* CsTiNbO5 (space group C2/m): r2SCAN meta-GGA magnetization M 0.00 μ_B/atom
* KBOS (space group C2): DFT (PBE) magnetization M 0.00 μ_B/atom
* NiAs-type MnSb (space group P63/mmc): DFT (PBE) magnetization M 1.59 μ_B/atom [experiment: saturation moment per atom 1.75 μB]
* Sc3Si (space group Cmcm): DFT (PBE) magnetization M 0.00 μ_B/atom
* MgNbO₃F (space group Pc): r2SCAN meta-GGA magnetization M 0.00 μ_B/atom
* NbWB₂ (space group Amm2): DFT (PBE) magnetization M 0.00 μ_B/atom
* Cu2BeS2 (space group I-42d): r2SCAN+rVV10 magnetization M 0.00 μ_B/atom
* BiFeO3 (space group P4mm): r2SCAN meta-GGA magnetization M 0.00 μ_B/atom [experiment: BiFeO3 (perovskite): saturation moment per atom 0.01 μB (in a saturating field, 5 K, weak ferromagnetism of canted antiferromagnet, epitaxial film, SQUID magnetometry)]
* LiBeBrCl₂ (space group Cmc2₁): DFT (PBE) magnetization M 0.00 μ_B/atom
* Sc(BH₄)H₂ (space group P3̄): DFT (PBE) magnetization M 0.00 μ_B/atom
* ZrMnFeIr5 (space group P4/mmm): r2SCAN meta-GGA magnetization M 0.00 μ_B/atom
* Be₃ScN₃ (space group P6₃/mmc): r2SCAN meta-GGA magnetization M 0.00 μ_B/atom
* MgNi₂Ga (space group Fm3̄m): r2SCAN meta-GGA magnetization M 0.00 μ_B/atom
* CrSeF (space group I4/m): DFT (PBE) magnetization M 1.00 μ_B/atom
* CsBaPt₂As₂ (space group P6̄m2): r2SCAN meta-GGA magnetization M 0.07 μ_B/atom
* MnFe2TiS4 (space group P-42m): r2SCAN meta-GGA magnetization M 0.00 μ_B/atom
* SrLaV2O6 (space group Fm-3m): r2SCAN meta-GGA magnetization M 0.00 μ_B/atom
* LiTbMgHg₄ (space group I4̄m2): DFT (PBEsol) (remark: 4f moments left out) magnetization M 0.00 μ_B/atom
* rhombohedral sodium niobate (space group R3c): r2SCAN+U magnetization M 0.00 μ_B/atom
* WOsB4 (space group Pmmn): r2SCAN meta-GGA magnetization M 0.00 μ_B/atom
* CrOs (space group Pm-3m): r2SCAN meta-GGA magnetization M 1.01 μ_B/atom
* C₂NCl₅ (space group P2₁/m): r2SCAN+D4 magnetization M 0.00 μ_B/atom
* MgFe4Al8 (space group I4/mmm): r2SCAN meta-GGA magnetization M 0.57 μ_B/atom
* ReO2Cl2 (space group C2/m): r2SCAN+rVV10 magnetization M 0.00 μ_B/atom